Computed values

crystal, symmetry, system, functional, remark, result, experiment
intermediate minimum on the potential energy surface for the gas-phase ligand exchange Al(CH₃)₂Cl + BH₃ → AlH(CH₃)Cl + BH₂CH₃, -, "singlet, with both the old and the new bonds", ωB97X-D3(BJ), -, Al–C separation for the bond that undergoes scission in the reaction 2.15 angstrom; Mayer bond order of the reaction's scissile Al–C bond 0.45; B–H separation for the bond that undergoes scission in the reaction 1.29 angstrom; Mayer bond order of the reaction's scissile B–H bond 0.52; Al-H bond distance (bond that forms during the reaction) 1.73 angstrom; Mayer bond order of the Al–H bond formed in the reaction 0.44, -
the aqueous cleavage of the Si-Si bond of SiH3-SiH3 (a cluster model of silicon) by OH⁻ with N(CH3)4⁺, -, "3 further explicit waters, etchant at 1 mol/L, its parts already together, associative path", LC-ωPBE-D3(BJ)/SMD//B3LYP-D4, this method missed its lab check; the change with temperature is unreliable, log10 of the reaction rate per bond in 1/s from the Eyring equation at 80 °C with the preassociated etchant complex at 1 M 4.5, -
amorphous InGaZnO_x (In/Ga/Zn molar ratio 4/1/1), -, "O atom (bonded to 3 In and 1 Zn; 3.45 Å from the defect) at an O vacancy (charge 0; the missing O was bonded to 2 In, 1 Ga and 1 Zn; nearest metals Ga at 1.3 Å, In at 2.0 Å, In at 2.4 Å, Zn at 2.5 Å and In at 3.5 Å)", r²SCAN, such values missed their lab check; a learned potential made the glass, NQCC C_Q for ¹⁷O 1.61 MHz; asymmetry parameter η of the electric field gradient tensor 0.66, -
gaseous trimethylsilane (SiHMe3), -, "C atom (bonded to 3 H and Si; one of 3 alike), isolated molecule", RPBE ΔSCF on r2SCAN+rVV10 geometries, -, "C 1s photoelectron peak position on a vacuum-referenced binding-energy scale calibrated with one experimental line 289.91 eV; C 1s XPS peak shift in binding energy, referenced to C with 4 bonded H neighbours in CH₄ vapour -0.93 eV", -
gaseous ScO(OH)⁻, -, "doublet, anion of: hydroxooxoscandium", ωB97X-D3(BJ), -, zero-point energy correction 0.398 eV, -
interstitial C at the coincidence interface of Al3Sc(111) with two sheets of graphene, -, "one solute atom per 0.87 nm², matched at 3:16 surface cells, rotated by 30°, graphene strained by 1.8% and 1.8%", RPBE+D4, "not checked against measurements; an idealized interface, with no sites tried inside the graphene", "E_seg,min (bulk interstitial reference in Al₃Sc, negative = bound) -0.62 eV", -
Ru, No. 194, "in uniaxial strain normal to (10-10), lateral lattice held", RPBE, not checked against measurements; in r2SCAN an instability sets in before the peak, uniaxial-strain ideal strength σ_ideal at the first Cauchy stress maximum 43.3 GPa; nominal tensile strain at the stress maximum 18 %, -
In in place of one Cu atom in the top plane of the Cu(100) surface, -, -, r2SCAN+rVV10 on rescaled rev-vdW-DF2 geometries, the same calculation in rev-vdW-DF2 missed its lab check on pure metals, "substitutional incorporation energy (In source: gaseous InH₃ minus 3/2 H₂, Cu sink: crystalline Cu) -2.92 eV; segregation energy E_seg with respect to the same type of site at a depth of 5.4 Å (negative if this site is favoured) -1.22 eV", -
Rh adatom on bare TiC(100), -, -, r2SCAN+rVV10, -, "d_min(adatom–C) at the saddle point of the lowest-energy hopping path 1.91 angstrom; adatom z coordinate at the saddle point of the easiest hop, with the clean surface's topmost atom at z = 0 1.70 angstrom; Bader charge in the transition state (TS) of the easiest hop -0.22 e; adatom spin moment magnitude (Hirshfeld) at the lowest-barrier hopping saddle point 0.00 μB", -
isolated neutral H–Ru diatomic system, -, "lowest electronic state found, relative to the separate atoms", scalar-relativistic Hartree-Fock, not checked against measurements, E_int at R = 0.05 Å 8341.3 eV; E_int at R = 0.07 Å 5217.8 eV; E_int at R = 0.1 Å 3048.5 eV; E_int at R = 0.125 Å 2111.3 eV; E_int at R = 0.15 Å 1531.8 eV; E_int at R = 0.2 Å 896.8 eV, -
a-InZnO (In:Zn = 1:5), -, "Zn atom (bonded to 4 O at 1.88 to 2.08 Å) (the higher in coupling of 2 such), defect-free, quenched sample 1", HSE06 on r2SCAN geometries, such values missed their lab check; a learned potential made the glass, electric quadrupole interaction constant C_Q(⁶⁷Zn) -30.8 MHz, -
product-side complex along the gas-phase abstraction path from CoCl₂ + SiH₃ to CoCl + SiH₃Cl, -, triplet, ωB97X-D3(BJ), -, entropy relative to the separated reactants at 298 K and 1 bar -141.4 J/(mol K); Co–Si bond length (additional bond between the reactants) 2.22 angstrom; Mayer bond order of the additional Co–Si bond between the two reactants 0.64; Co–H bond length (additional bond between the reactants) 1.77 angstrom; Mayer bond order of the additional Co–H bond between the two reactants 0.30; Hirshfeld group charge Q of the atoms originating from the first reactant -0.27 e, -
"ZrO₂:In (Pca2₁, 6.25% cation-site substitution, 1.56% of O sites vacant for charge balance)", -, "(111) film at +2% biaxial strain, one quasi-random Zr30In2O63 cell, single domain, axis 1 the long one and 3 along the polarization as counted from fluorite", r2SCAN+rVV10, -, clamped-ion contribution to the piezoelectric constant e33 0.58 C/m2; ion-relaxation contribution to e33 -2.00 C/m2; unrelaxed-ion elastic constant C33 407 GPa, -
TaBr5, Pnma, -, rev-vdW-DF2, -, V/N 31.6 Å³/atom, "TaBr5 (C2/m): volume 31.43 Å³/atom (293 K, diffraction)"
"MoCl5 adsorbed on W(110), with half a layer of O in threefold hollows (2×1)", -, "coverage 0.88 per nm², reacted: split into MoCl4 (on O and W) and Cl (on W), 1 Mo-Cl bond opened", rev-vdW-DF2, not checked against measurements; other products may be lower, "reaction energy for chemisorption from the gas, with reaction at the surface (negative = exothermic) -3.25 eV", -
gas-phase dissociative electron attachment e⁻ + BCl3(py) → BCl2(py)⁻ + Cl, -, py: pyridine, PBE0-D3(BJ)//ωB97X-D3(BJ), not checked against measurements, thermochemical reaction threshold ΔE(0 K) 2.82 eV, -
CoSi, No. 198, Rh-on-Si substitution, PBEsol, not checked against measurements; it's magnetic in only some functionals, "formation energy above that of the most favorable Rh site, at the Co-rich extreme where the formation energy of a native defect falls to zero 0.33 eV; formation energy above that of the most favorable Rh site, at the Si-rich extreme where the formation energy of a native defect falls to zero 4.41 eV; formation energy above that of the most favorable Rh site, for chemical potentials at the middle of their allowed range 2.37 eV", -
gaseous IrHCl2, -, name: dichlorohydridoiridium, binary-encounter-Bethe (BEB) theory on Hartree-Fock orbitals with an ωB97M-V threshold, not checked against measurements; Hartree-Fock's electronic state may differ from DFT's, 10 eV total electron ionisation (EI) cross-section 0.0108 Å²; 12 eV total electron ionisation (EI) cross-section 0.176 Å²; 15 eV total electron ionisation (EI) cross-section 1.27 Å²; 20 eV total electron ionisation (EI) cross-section 3.97 Å²; 30 eV total electron ionisation (EI) cross-section 7.66 Å²; 50 eV total electron ionisation (EI) cross-section 10.7 Å², -
baddeleyite-type HfO₂, -, "C-Mg pair (C_O–Mg_Hf), charge +2, on the O site with 3 Hf at 2.04 to 2.14 Å, atom: C with 2 O at 1.31 to 1.34 Å, 1 Mg at 2.34 Å and 2 Hf at 2.41 to 2.61 Å, part of the defect", PBEsol ΔSCF on r2SCAN geometries, "such values missed their lab check; less sure, as charge may have moved towards the hole", C 1s binding energy minus that of interstitial carbon in charge state +4 -3.37 eV, -
AlI adsorbed on Al-terminated Al3Ta(110), -, -, RPBE//rev-vdW-DF2, "the same calculation in rev-vdW-DF2 missed its lab check on binding energies; the surface itself rearranges; some starts fell apart, so it may be short-lived", "adsorption Gibbs free energy ΔG_ads(T, p) at T = 200 °C and p = 10 Pa, harmonic approximation 0.02 eV; adsorption Gibbs free energy ΔG_ads(T, p) at T = 300 °C and p = 10 Pa, harmonic approximation 0.27 eV; adsorption Gibbs free energy ΔG_ads(T, p) at T = 400 °C and p = 10 Pa, harmonic approximation 0.51 eV", -
substitutional nitrogen impurity (N_O) in an amorphous oxide of In and Ga in the atomic ratio 2:1, -, "at an O site originally bonded to Ga at 1.83 Å, In at 2.11 Å, In at 2.19 Å", HISS, "a learned potential made the glass; not checked against measurements, and a related check on crystals missed; a single hole may be bound too weakly; one site in one model", (0/+) defect level below the bottom of the conduction band 1.51 eV; (−/0) defect level below the bottom of the conduction band 0.60 eV; (0/+) defect level above the top of the valence band 1.94 eV; (−/0) defect level above the top of the valence band 2.85 eV, -
reaction [ZrF(OH)(H₂O)₆]²⁺ + HF ⇌ [ZrF₂(H₂O)₆]²⁺ + H₂O in aqueous solution, -, -, r2SCAN-D4/SMD//B3LYP-D4 with 12 explicit outer waters, "not checked against measurements, and ωB97M-V/SMD's mean absolute error on binding constants is 1.8 log units", log10 equilibrium constant (25 °C) 6.8, -
Si–O bond cleavage by HCl in the low-k organosilicate cluster model Si(OSiH₃)₂(CH₃)-OSiH₃ in aqueous solution, -, "3 further explicit waters, etchant at 1 mol/L, its parts already together, direct path with no adduct", ωB97M-V/C-PCM//B3LYP-D4, this method missed its lab check, Gibbs free energy barrier at 25 °C (largest rise from the reactants or any preceding minimum) 89.0 kJ mol⁻¹; log10 of the reaction rate per bond in 1/s from the Eyring equation at 25 °C with the preassociated etchant complex at 1 M -2.8, -
a-Si₃N₄ slab terminated by NH₂ (4.3 nm⁻²) and NH (4.3 nm⁻²), -, "reaction Mo(MeCp)(CO)2(NO) → Mo(MeCp)(CO)(NO)* + CO (Mo(MeCp)(CO)2(NO) = dicarbonyl(methylcyclopentadienyl)(nitrosyl)molybdenum) at a full inhibitor layer of acetic acid (bound by AcOH + NH2* → C2H3O2* + NH3; 4.3 per nm²), 1.16 nm² cell", rev-vdW-DF2//r2SCAN+rVV10, not checked against measurements; its edge-sharing tetrahedra may be unusually reactive; one patch of a glass that a learned potential made; the slab has a lower form, "reaction energy with the products still adsorbed, referenced to the separated reactants 1.36 eV; reaction energy from the separated reactants to the separated products 1.54 eV", -